How well do first-principles methods describe Fe2Te4O11 (P21/c)?

Volume: calculated: r2SCAN+U 14.47 Å³/atom | lab: 14.27 Å³/atom (diffraction)